Ga2AlAs3 (P3m1), +2% uniaxial strain along [11-20]; DFT (PBEsol); mean ε_trans: -0.500 %
fluorite HfO2; MACE-MPA-0 (machine-learned potential); relative total energy (Pca21 phase taken as zero): 48.26 meV atom⁻¹
Nb2MoReSeS7, sheet, -1.5% biaxial strain in its plane; DFT (PBEsol) (remark: doubtful); vacuum work function: 5.42 eV
Mg3SeTe2 (P63mc, no. 186); SevenNet-l3i5 (machine-learned potential); bulk modulus B: 35 GPa
TaSiC2 (P63mc, no. 186); PET-MAD-S 1.6 (machine-learned potential); isotropic shear modulus μ (Hill approximation): 92.95 GPa; modulus of elasticity (Hill average): 242.5 GPa; elastic stiffness coefficient c11: 351.9 GPa; elastic stiffness coefficient c12: 94.15 GPa; elastic stiffness coefficient c13: 161.4 GPa; elastic stiffness coefficient c33: 323.6 GPa
LiCdIn2 (F-43m, no. 216); PBEsol+SOC (remark: doubtful); average DOS within approximately ±0.2 eV of the Fermi level: 0.456 states/eV per atom; average v_F: 9.831 10⁵ m/s
CdAl2O4 (Fd-3m, no. 227), on the lattice of ZnAl2O4; CHGNet 0.3.0 (machine-learned potential); isotropic shear modulus μ (Hill approximation): 36.81 GPa; modulus of elasticity (Hill average): 105.6 GPa; elastic stiffness coefficient c11: 286.7 GPa; elastic stiffness coefficient c12: 258.5 GPa; elastic stiffness coefficient c44: 68.44 GPa; Poisson's ratio (Voigt–Reuss–Hill average): 0.434
Li4PbSe2I2 (P4/mmm); PBE+D3 (remark: without LO-TO splitting); highest-frequency Γ mode without LO–TO splitting: 431 cm^-1
CdPtH6 (R-3), at 3 GPa; PET-OMAD-S (machine-learned potential); volume per atom: 8.4 Å^3/atom
CuAu-ordered InGaSb2 (P-4m2, no. 115), +1.2% uniaxial strain along [100]; MACE-MPA-0 (machine-learned potential); ΔE vs. the undeformed cell: 0.808 meV atom⁻¹; uniaxial tensile stress (negative in compression): 0.659 GPa
Mn2Ge2Se3Te (Pm, no. 6), -1.6% uniaxial strain along [100]; rev-vdW-DF2; maximum distance from Se to its first-shell neighbors: 3.036 Å; mean ε_trans: 0.401 %
TlSe-type InGaSe2 (I4/mcm, no. 140); r²SCAN+rVV10 (remark: doubtful: it includes the strain energy of another functional's geometry); E_f: -0.57 eV/atom
stishovite (SiO2), +1.5% shear strain between [110] and [001]; GW (G0W0@PBE); theoretical electronic band gap: 7.85 eV; vs lab value: unstrained SiO2 (P42/mnm): optical gap = 8.75 eV (single crystal, 290 K, optical absorption threshold)
Al3AsSb2 (Imm2, no. 44); r2SCAN meta-GGA; volume per atom: 27.2 Å^3/atom
α-B, -1.5% uniaxial strain along [1-100]; DFT (PBEsol); frequency of the lowest Γ-point optical mode (negative values denote imaginary frequencies): 488.2 cm^-1; one-third of the trace of the high-frequency dielectric tensor: 9.568; isotropically averaged refractive index n(λ → ∞): 3.093; vs lab value: unstrained B (beta-rhombohedral, R-3m): electronic permittivity = 8.4 (polycrystal, short-wavelength side of the 21 um absorption band); unstrained B (phase not stated): refractive index = 3.1 (at 2000 nm, crystalline)
Li5In4 (P-3m1), +1.6% uniaxial strain along [11-20]; PET-OMAD-S (machine-learned potential); volume per atom: 19.0 Å^3/atom